Simulation summary

* hexagonal AlBa2F2Ge in P6_3/mmc, hexagonal: r²SCAN+rVV10 V/N 23.9 Å3/atom
* LiPdH3 in Pm-3m: GGA-PBEsol V/N 8.3 Å3/atom
* rhombohedral N2SrZr in R-3m, rhombohedral: r²SCAN+rVV10 V/N 14.5 Å3/atom
* Sb2Se3 in P-3m1: HSE06+D3 V/N 26.0 Å3/atom [observed: Sb2Se3 (Pnma): volume = 27.09 Å³/atom (diffraction)]
* Sr2LuTaO6 in P21/c: r²SCAN V/N 13.8 Å3/atom
* Cs3Pt2Ge2Cl in Pmmn: r²SCAN+rVV10 V/N 34.8 Å3/atom
* B2 RuSc in Pm-3m, cubic: r²SCAN+rVV10 V/N 16.1 Å3/atom [observed: volume = 16.43 Å³/atom (diffraction)]
* Li3VSe4 in P-43m: r²SCAN V/N 29.2 Å3/atom
* AlB2-type thorium disilicide: r²SCAN V/N 20.4 Å3/atom [observed: volume = 20.38 Å³/atom (diffraction)]
* orthorhombic palladium monosilicide: r²SCAN V/N 14.8 Å3/atom [observed: volume = 14.51 Å³/atom (diffraction)]
* cubic NSbYb3 in Pm-3m, cubic: r²SCAN+rVV10 V/N 21.2 Å3/atom
* rhombohedral P2Se6Sn in R3, rhombohedral: r²SCAN+rVV10 V/N 26.0 Å3/atom